Calculated properties

1. In4N2AsSb in #25: HSE06 average volume per atom 22.4 Å^3/atom
2. CoMn2Ge in #123: LDA average volume per atom 11.2 Å^3/atom
3. BaSiN2 in I-42d: WC average volume per atom 14.4 Å^3/atom [experiment: BaSiN2 (Cmce): volume 15.09 Å³/atom (150 K, diffraction)]
4. Ga7InSe7S in #156, at 3 GPa: r²SCAN+D3(BJ) average volume per atom 22.9 Å^3/atom
5. Cu4Sn2SeSTe4 in Cm: PET-OMAD-S (machine-learned potential) average volume per atom 25.7 Å^3/atom
6. TiHfAsSb in #156, P3m1 order with 12% unlike pairs: PET-OMAD-S (machine-learned potential) average volume per atom 20.1 Å^3/atom
7. Al2Pd5Mg in #139: PET-MAD-S 1.6 (machine-learned potential) average volume per atom 14.8 Å^3/atom
8. Al5Cu3Ag2 in #8, -0.8% biaxial strain in the (100) plane: PBEsol average volume per atom 14.9 Å^3/atom
9. Ti5Pt3 in P-4m2: PBEsol average volume per atom 15.2 Å^3/atom
10. copper gallium disulfide (CuGaS2) in #216: PBEsol average volume per atom 18.7 Å^3/atom [experiment: CuGaS2 (I-42d): volume 18.72 Å³/atom (diffraction)]
11. Sc6As4TeS in #12: r²SCAN+D3(BJ)-ATM average volume per atom 20.5 Å^3/atom
12. Au3Ni in #139: PBEsol average volume per atom 15.4 Å^3/atom